Tl6ZnS4 (P63mc, no. 186); r2SCAN+rVV10; formation enthalpy -0.44 eV/atom
KNO3 (P63/mmc); HSE; calculated smallest direct gap 4.87 eV
WO3 (I41md, no. 109); HSE; calculated smallest direct gap 4.56 eV [experimental value: WO3 (P21/c): smallest direct gap 3.5 eV (direct optical gap, photoelectrochemical)]
Dy2Ni2Sn (Immm); r²SCAN; mass per unit volume 9.51 g/cm³; formation energy with respect to competing phases 14 meV/atom; electronic DOS g(EF) 0.60 per eV per atom
Cs3VPt4 (I-43m, no. 217); the learned potential PET-OMATPES, at its own relaxed structure and not DFT's; mean atomic volume of the MLFF-optimized structure 37.15 Å^3/atom; ML-potential energy of formation for structures optimised with the same potential 0.228 eV/atom; energy relative to competing phases from a machine-learning potential at its own optimized geometries 560 meV/atom
Na4BiInO6 (C2, no. 5); r²SCAN; electronic part of the relative permittivity at the r²SCAN level 3.53
2H-SnS2 (P-3m1); r2SCAN+rVV10 with independent particles and HSE06's gap; electronic contribution to the relative permittivity at the independent-particle level 6.98; polarization anisotropy of the absorption onset 0.04 eV; theoretical maximum solar cell efficiency for a film 500 nm thick 6.2 %; α(589 nm) 0.00 per μm [experimental value: electronic permittivity 7.6 (in the basal plane, infrared reflectivity)]
Rh4PbBi (P-6m2, no. 187); r²SCAN; mass per unit volume 13.52 g/cm³; cohesive energy Ec 4.43 eV/atom; electronic DOS g(EF) 0.72 per eV per atom
LuZnPO (R-3m, no. 166); r²SCAN; mean atomic volume 15.7 Å^3/atom
Ba8Hf7TiO24 (C2/m, no. 12); HSE; calculated VBM–CBM gap 4.43 eV
TlScO2 (Pmmn); r²SCAN; mean atomic volume 16.0 Å^3/atom
dolomite-type BaTi(BO3)2 (R-3); r2SCAN+rVV10; mean atomic volume 11.8 Å^3/atom [experimental value: volume 11.92 Å³/atom (diffraction)]
Li2In3 (P4/mmm, no. 123); r²SCAN; mean atomic volume 21.0 Å^3/atom
BaB2C4 (C2, no. 5); r²SCAN; net magnetic moment μ 0.00 Bohr magnetons per atom
SrLaFe2N3 (C2); r²SCAN; maximum local magnetic moment 2.36 Bohr magnetons; μ0M 0.00 T; energy gain of the FM state over the most stable alternative spin configuration -408 meV per magnetic atom
Ga3PTe3 (C2221); HSE; mean atomic volume 27.7 Å^3/atom
Li3Cd2InS4 (P-3m1); HSE; net magnetic moment μ 0.00 Bohr magnetons per atom
Cu5SnSb3 (Imm2, no. 44); r2SCAN+rVV10; net magnetic moment μ 0.00 Bohr magnetons per atom
LuSbO3 (P4/nmm, no. 129); r2SCAN+rVV10; mass per unit volume 8.11 g/cm³; cohesive energy Ec 5.86 eV/atom
Li4ReRhSi2 (R3m); r²SCAN; mass per unit volume 5.80 g/cm³; formation energy with respect to competing phases 76 meV/atom; cohesive energy Ec 3.93 eV/atom; electronic DOS g(EF) 0.39 per eV per atom
Ba8(BrO3)(O2)2Br11 (Cm, no. 8); r2SCAN+rVV10; calculated VBM–CBM gap 3.87 eV
TlAgMg2Te3 (P3m1); r²SCAN; mass per unit volume 5.47 g/cm³; formation energy with respect to competing phases 60 meV/atom; cohesive energy Ec 2.83 eV/atom
V2C (P-3m1, no. 164); GGA-PBEsol; electrical resistivity anisotropy ratio (max/min) 1.12; phonon-limited electrical resistivity at 300 K in the lowest-resistivity direction 27.76 μΩ-cm; resistivity of a square wire of width 8 nm at 300 K 54.0 μΩ-cm
NpHS (P-6m2); r²SCAN; formation enthalpy -1.57 eV/atom
BaNiH3 (Pm-3m, no. 221); r²SCAN; mean atomic volume 11.3 Å^3/atom
LiTlCdO3 (C2/m, no. 12); r2SCAN, of the electrons alone; real part of the refractive index 2.330; Δn 0.143
Ag5GaO2 (P-3m1, no. 164); PBEsol with the coupling to phonons; Sommerfeld constant γ 3.69 mJ/(mol K²)
K2NaBP2 (Immm, no. 71); r²SCAN; mean atomic volume 27.6 Å^3/atom [experimental value: K2NaBP2 (C2/m): volume 27.16 Å³/atom (diffraction)]
Cs2TlI3 (P-3m1, no. 164); r²SCAN; formation enthalpy -1.41 eV/atom
YCu2Al (Fm-3m); r²SCAN; net magnetic moment μ 0.00 Bohr magnetons per atom
PrPdSb (F-43m, no. 216), temperature: 300; Boltzmann equation in r2SCAN; orientationally averaged κ_lat at 300 K from r2SCAN 3.22 W/(m K); smallest eigenvalue of the κL tensor at 300 K (r2SCAN-BTE) 3.22 W/(m K); r2SCAN Boltzmann-transport lattice thermal conductivity anisotropy (highest/lowest direction) at 300 K 1.00; r2SCAN Boltzmann-equation mean phonon linewidth relative to frequency at 300 K 1.2 %; wave-like tunneling fraction of the lattice thermal conductivity at 300 K from the Boltzmann transport equation with r2SCAN 1 %
LuPd2Au (P4/mmm, no. 123); r²SCAN; formation enthalpy -0.92 eV/atom